DFT results

Task: estimate the r2SCAN result for Ni2TiAl [P6_3/mmc].
Answer: mean atomic volume 13 Å³ per atom

Q: What does r2SCAN+rVV10 give for ordered YOI0.5Cl0.5 [P4mm]?
A: The mean atomic volume is 21 Å³ per atom.

Task: estimate the r2SCAN+rVV10 result for SrLaBiTe [P4/mmm].
Answer: mean atomic volume 37 Å³ per atom

Q: What does r2SCAN give for Y2Be2SiO7 [P-421m]?
A: The mean atomic volume is 11 Å³ per atom.
In experiments on it, the volume is 10.50 Å³/atom (diffraction).